DFT results

When Hf₃TaRu₂ intermetallic (space group P4/mmm) is calculated with DFT-r2SCAN, the resistivity × MFP, worst axis is 20.4 ×10⁻¹⁶ Ω m².
We ran DFT-r2SCAN on cubic Laves phase cerium dialuminide and found that its Drude plasma frequency is 3.31 eV, its √⟨v_F²⟩ is 2.97 ×10⁵ m/s, its ρλ is 16.5 ×10⁻¹⁶ Ω m² and its transport spin polarisation is -34 %.
When Cs₂BaI₂Cl₂ (space group I4/mmm) is calculated with r2SCAN+rVV10, the E_form is -2.23 eV atom⁻¹.
We ran r2SCAN+U on NaWF₅ (sodium tungsten fluoride) (space group C2/c) and found that its effective mass of electrons is 32.00 m0.
We ran DFT-r2SCAN on CaCu₂In intermetallic (space group Pmma) and found that its Cu 3d orbital occupancy per atom is 9.8, its centroid of the occupied Cu 3d PDOS (EF = 0) is -3.09 eV, its In 5s orbital occupancy per atom is 1.5, its centroid of the occupied In 5s PDOS (EF = 0) is -5.62 eV, its In 5p orbital occupancy per atom is 2.8 and its centroid of the occupied In 5p PDOS (EF = 0) is -2.36 eV.
When Ba₄TeAt₄ (space group C2/m) is calculated with r2SCAN+rVV10, the Ba 5d PDOS at EF (states/eV/Ba atom) is 0.94, the Te 5s PDOS at EF (states/eV/Te atom) is 0.006, the Te 5p PDOS at EF (states/eV/Te atom) is 0.032 and the At 6p PDOS at EF (states/eV/At atom) is 0.044.
We ran DFT-r2SCAN on Hf₄CO (space group P2₁/c) and found that its unscreened free-electron (Drude) plasma energy is 2.93 eV, its minimum unscreened ħω_p over polarizations is 2.38 eV, its lowest plasmon frequency is 17.08 eV, its solar absorptivity of the opaque material is 49 %, its luminous transmittance of a 10 nm thick film is 35 % and its hyperbolic spectral bandwidth Δ(ħω) is 0.00 eV.
We ran DFT-r2SCAN on L12 UIn₃ and found that its E_form is -0.31 eV atom⁻¹. As measured, it has a formation enthalpy of -63.7 kJ/mol (AuCu3 type, 298 K, dynamic differential calorimetry).
When SrFePu2N4 (space group Cmcm) is calculated with DFT-r2SCAN, the net magnetic moment μ is 0.00 μ_B/atom.
When 3c-Fe₇Se₈ is calculated with DFT-HSE06, the computed energy band gap is 1.10 eV.
When CaNi₂RhB (calcium nickel rhodium boride) (space group P4/mmm) is calculated with DFT-r2SCAN (remark: metallic, and in good metals electrons carry most of the heat), the K/G is 2.19, the longitudinal acoustic velocity is 5.95 km s⁻¹, the transverse wave speed cT is 3.17 km s⁻¹, the average elastic wave velocity vm is 3.54 km s⁻¹, the characteristic Debye temperature Θ is 447 K and the κ_min is 1.2 W/m-K.
We ran DFT-r2SCAN on Co₂Pd intermetallic (space group P3̄m1) and found that its N(EF) is 0.79 per eV per atom.
When Ca2(BO3)Cl (space group P21/c) is calculated with DFT-r2SCAN, the absolute value of the nuclear quadrupole coupling constant of chlorine is 5.98 MHz and the highest pure quadrupole resonance frequency of chlorine is 3.45 MHz.
When Ta₃CSb (space group Cmcm) is calculated with DFT-r2SCAN, the mean imaginary part of the interband dielectric function from 800 to 2500 nm is 43.
We ran r2SCAN+rVV10 on KCdAsBr6 (space group P312) and found that its Vzz(As) is 0.071 ×10²¹ V/m², its asymmetry parameter of the electric field gradient at As is 0.00, its absolute value of the nuclear quadrupole coupling constant of arsenic is 0.532 MHz, its highest pure quadrupole resonance frequency of arsenic is 0.266 MHz, its Vzz(Br) is 25.0 ×10²¹ V/m² and its asymmetry parameter of the electric field gradient at Br is 0.91.
We ran DFT-r2SCAN on Sc4RhGa2Al (space group R-3m) and found that its volume is 18.3 A^3/atom.
When CH2N6O2 (space group P-1) is calculated with r2SCAN+rVV10, the volume is 10.7 A^3/atom. In experiments on it, the volume is 11.54 Å³/atom (293 K, diffraction).
When Pt₂Ag₄Au₃ intermetallic (space group P1̄) is calculated with DFT-r2SCAN, the volume-specific absorption cross-section σ_abs/V of a small sphere in H₂O (400–700 nm) is 22 μm²/μm³ and the volume-specific absorption cross-section σ_abs/V of a small sphere in H₂O (700–1350 nm) is 5.1 μm²/μm³.
We ran r2SCAN+rVV10 on MnNpSe₄ (manganese neptunium selenide) (space group P2/m) and found that its net magnetization is 0.46 T.
When Sc4Cu2GaAl (space group R-3m) is calculated with DFT-r2SCAN, the elastic shear modulus is 44.4 GPa, the E-modulus is 114 GPa, the Poisson coefficient is 0.29, the volumetric mass density is 4.61 g/cm³, the K is 88.9 GPa and the universal elastic anisotropy index is 0.62.
When Al₅C₃N (space group P6₃/mmc) is calculated with DFT-r2SCAN, the Vzz(N) is -1.38 ×10²¹ V/m², the asymmetry parameter of the electric field gradient at N is 0.00, the absolute value of the nuclear quadrupole coupling constant of nitrogen is 0.684 MHz and the highest pure quadrupole resonance frequency of nitrogen is 0.513 MHz.
We ran r2SCAN+rVV10 shifted to the HSE06 gap on ordered CdTe₀.₈S₀.₂ (space group R3m) and found that its index of refraction at 589 nm for light polarized perpendicular to the c-axis is 2.84 and its index of refraction along c at a wavelength of 589 nm is 2.85.
When Li₂Eu₅O₈ (lithium europium oxide) (space group C2/m) is calculated with DFT-r2SCAN, the elastic shear modulus is 53.9 GPa, the E-modulus is 142 GPa, the Poisson coefficient is 0.31, the volumetric mass density is 7.59 g/cm³, the K is 124 GPa and the universal elastic anisotropy index is 1.6.
We ran r2SCAN+rVV10 on RbKCdI₄ (rubidium potassium cadmium iodide) (space group P2₁/m) and found that its ⟨q_Bader⟩(Rb) is 0.84 e, its ⟨q_Bader⟩(K) is 0.84 e, its ⟨q_Bader⟩(Cd) is 0.79 e and its ⟨q_Bader⟩(I) is -0.62 e.
We ran DFT-HSE06 on ScTaSbO₆ (space group P4₂nm) and found that its computed energy band gap is 0.00 eV.
When HfGe (hafnium germanide) (space group Pnma) is calculated with DFT-r2SCAN, the Hf 5d PDOS at EF (states/eV/Hf atom) is 0.25, the Ge 4s PDOS at EF (states/eV/Ge atom) is 0.013 and the Ge 4p PDOS at EF (states/eV/Ge atom) is 0.055.
We ran DFT-r2SCAN on La₅ScMg₄ intermetallic (space group P4/mmm) and found that its Vzz(Sc) is 1.64 ×10²¹ V/m², its asymmetry parameter of the electric field gradient at Sc is 0.00, its absolute value of the nuclear quadrupole coupling constant of scandium is 8.70 MHz and its highest pure quadrupole resonance frequency of scandium is 1.86 MHz.
When Tl2PbPo2 (space group R-3m) is calculated with r2SCAN+rVV10 shifted to the HSE06 gap, the computed blueshift of the absorption onset from the bandgap is 0.51 eV, the direct absorption onset at α = 10 μm⁻¹ is 1.38 eV, the direct contribution to the absorption coefficient at 589 nm is 140 per μm and the limiting efficiency of a 0.5-micrometre-thick solar cell based on the direct absorption spectrum is 14.1 %.
When AgNp₂I₈ (silver neptunium iodide) (space group C2/m) is calculated with r2SCAN+rVV10, the net magnetization is 0.20 T and the P(EF) is 95 %.
We ran DFT-r2SCAN on BaAgZnSn₂ intermetallic (space group I4̄m2) and found that its volume-specific absorption cross-section σ_abs/V of a small sphere in H₂O (400–700 nm) is 13 μm²/μm³ and its volume-specific absorption cross-section σ_abs/V of a small sphere in H₂O (700–1350 nm) is 7.3 μm²/μm³.
When Hf₂TiZn intermetallic (space group P4/mmm) is calculated with DFT-r2SCAN, the CIELAB lightness L* is 75, the a* coordinate in CIELAB color space is 1, the b* (CIELAB color) is -1 and the C* (CIELAB color) is 2.
When FeSn(PO4)2 (space group P21/m) is calculated with r2SCAN+U, the electron effective mass along b is 0.43 m0, the electron effective mass along a direction 15° from [001] is 0.75 m0 and the mn* at 15° to the bc-plane normal is 0.84 m0.